Computed values

Q: What does TASK give for CsKPH5 in No. 8?
A: The direction-averaged hole mass m_h (harmonic mean) is 2.405 m₀.

Q: What does DFT (PBEsol) give for AgCu4NiSn2 in No. 25 (-3% strain applied along the [010] axis)?
A: The atomic volume is 14.2 Å³ per atom.

Q: What does hybrid DFT (HSE06) give for Zn5STe4 in No. 82?
A: The heat of formation is -0.66 eV per atom.

Task: estimate the DFT (r2SCAN) result for Y3Co7Pt2 in No. 166.
Answer: magnetic moment per atom 0.82 Bohr magnetons per atom

Task: estimate the DFT (r2SCAN) result for Pt2ZnSi2 in No. 164 (pressure: 8 GPa).
Answer: a 4.059 Å, c lattice constant 5.233 Å, volumetric mass density 11.38 g/cc, average distance from each atom to its closest neighbor 2.411 Å and mean bond length between the Si site and its 5 nearest neighbours 2.494 Å

Task: estimate the hybrid DFT (HSE06) result for HgCd2SSe2 in Cm.
Answer: heat of formation -0.61 eV per atom

Task: estimate the PET-OMat-S (machine-learned potential) result for Ti4CrMoFe2 in No. 123.
Answer: heat of formation -0.19 eV per atom

Task: estimate the DFT (PBEsol) result for LaNi4In in No. 65.
Answer: reflectivity at 589 nm 62.93 %, refractive index at 589 nm 2.263, imaginary part of the refractive index at 589 nm 3.711, refractive index at 193 nm 1.201 and imaginary part of the refractive index at 193 nm 1.594

Task: estimate the MACE-MPA-0 (machine-learned potential) result for Fe3Co in No. 71.
Answer: min. optical phonon freq. at Γ (imag. as negative) 172.3 cm⁻¹

Experimentally, Kr (P63/mmc) has c = 6.53 Å (film, 26 K).
Task: estimate the HSE06+D3 result for Kr (krypton) in No. 194 (remark: doubtful: two programs disagree under rev-vdW-DF2).
Answer: c lattice constant 6.998 Å

Task: estimate the HSE06+D3 result for H8TiN2F6 in No. 164 (pressure: 1 GPa) (remark: doubtful: two programs disagree under rev-vdW-DF2).
Answer: maximum distance from F to its first-shell neighbors 2.369 Å

Q: What does MACE-MPA-0 (machine-learned potential) give for MnFeCo4Ga2 in No. 160 ((11-20) biaxial strain, ε = +3.6%)?
A: The atomic volume is 12.4 Å³ per atom.